Computed values

PBEsol run on CsBaP (space group P4/nmm, tetragonal) finished: heat of formation = -0.68 eV per atom
PET-OMat-S (machine-learned potential) run on Mn₂Pt₃Pd₃ (space group P1, triclinic) (remark: doubtful) finished: compression modulus = 128 GPa
r²SCAN+D3(BJ) run on As₂S₃ (diarsenic trisulfide) (space group P1̄, triclinic), biaxially strained by +2% in the (001) plane, cell otherwise fixed finished: computed lowest direct bandgap = 2.371 eV [lab value: unstrained As2S3 (phase not stated): smallest direct gap 2.9 eV (single crystal, 10 K, strong direct-transition edge, optical absorption)]
PET-MAD-S 1.6+D3(BJ) (machine-learned potential) run on SiI₃At (space group Pmn2₁, orthorhombic) finished: lowest optical-branch frequency at the BZ center (negative for an imaginary mode) = 17.06 1/cm
HSE06 run on AgSeO2F (space group P21/m) finished: computed E_gap = 4.07 eV
PBEsol+D3 run on MgAg₂GeSe₄ (space group Fmm2, orthorhombic) (remark: doubtful: the gap is so narrow that the bands may be crossed or inverted) finished: computed E_gap = 0.09 eV
r2SCAN run on In3PAs2 (space group Pm), Pm order with 50% unlike pairs finished: total energy minus that of the Pm configuration in which 44% of pairs are unlike = 0.719 meV atom⁻¹
r2SCAN run on Pd₃PtTe₆ (space group R3m, rhombohedral) (remark: doubtful: it includes the strain energy of another functional's geometry) finished: heat of formation = -0.34 eV per atom
PBEsol run on ε-tricobalt nitride, ferromagnetic order finished: heat of formation = -0.05 eV per atom
PET-MAD-S 1.6 (machine-learned potential) run on LiAg2BiSe4 (space group I-4) finished: cell volume per atom = 27.5 Å³/atom
r²SCAN+SOC run on BaPd₂Ga (space group Pmmn, orthorhombic) (remark: doubtful: it includes the strain energy of another functional's geometry) finished: heat of formation = -0.73 eV per atom
PBE0@PBE run on HfSn₃O₈ (space group Cmmm, orthorhombic) finished: computed lowest direct bandgap = 4.397 eV
r2SCAN run on AgAlS₂ (silver aluminum disulfide) (space group P4₂/m, tetragonal) finished: cell volume per atom = 27.4 Å³/atom [lab value: AgAlS2 (P3m1): volume 18.14 Å³/atom (diffraction)]
EV93 run on C₁₄H₂₀CuF₁₂N₂O₂ (space group P2/c, monoclinic), under an applied pressure of 1.5 GPa finished: maximum spin magnetic moment on a single atom = 0.562 μ_B
EAM (force field) run on Co₃AgCu₃ (space group I4mm, tetragonal) finished: compression modulus = 128 GPa
PET-MAD-S 1.6 (machine-learned potential) run on HfTaZr (space group Imma, orthorhombic) finished: VRH shear modulus G = 42.41 GPa, Young's modulus (Voigt–Reuss–Hill average) = 111.3 GPa, relative total energy (P3m1 phase taken as zero) = 74.29 meV atom⁻¹, Poisson's ratio (Hill) = 0.312, polycrystalline longitudinal sound velocity = 3.669 km s⁻¹, S-wave velocity of the polycrystalline material = 1.917 km s⁻¹
PET-OMat-S (machine-learned potential) run on Pu₂Pt₂Pb (space group P4/mbm, tetragonal) finished: elastic constant C44 = 33.33 GPa, Poisson's ratio (Hill) = 0.353, polycrystalline longitudinal sound velocity = 2.975 km s⁻¹, S-wave velocity of the polycrystalline material = 1.417 km s⁻¹, Debye temperature from elastic constants = 166.3 K
DD-r²SCANH run on K₄Au₂PBi (space group Amm2, orthorhombic) finished: computed lowest direct bandgap = 1.868 eV
r2SCAN run on RuPtRhAl (space group F4̄3m, cubic), keeping the RuPtNiAl lattice finished: mean carrier speed at the Fermi energy = 2.314 10⁵ m/s
PET-OMAD-S (machine-learned potential) run on ordered InAs₀.₄Sb₀.₆ (space group Imm2, orthorhombic) finished: VRH shear modulus G = 21.94 GPa, Young's modulus (Voigt–Reuss–Hill average) = 56.87 GPa, Poisson's ratio (Hill) = 0.296, Vickers hardness H_V from an empirical formula = 3.313 GPa, polycrystalline longitudinal sound velocity = 3.655 km s⁻¹, S-wave velocity of the polycrystalline material = 1.968 km s⁻¹
PET-OMat-S (machine-learned potential) run on Cd₂NiC₁₀N₄O₈H₁₄Cl₄ (space group P1̄, triclinic) finished: compression modulus = 19 GPa
HSE06 run on TiNbN (space group P4/nmm, tetragonal) finished: lowest optical-branch frequency at the BZ center (negative for an imaginary mode) = 129.9 1/cm
BEEF-vdW run on ScAu₆Bi (space group P4/mmm, tetragonal) finished: average DOS within approximately ±0.2 eV of the Fermi level = 0.454 states/eV per atom
r2SCAN run on MgZn7S7Se (space group P3m1), on the lattice of CdZn7S7Se finished: photon energy at which the absorption coefficient reaches 10 μm⁻¹ = 3.964 eV, reflectance R at λ = 589 nm = 18.06 %, n at 589 nm = 2.478, imaginary part of the refractive index at 589 nm = 0.001, n at 193 nm = 2.961, imaginary part of the refractive index at 193 nm = 2.031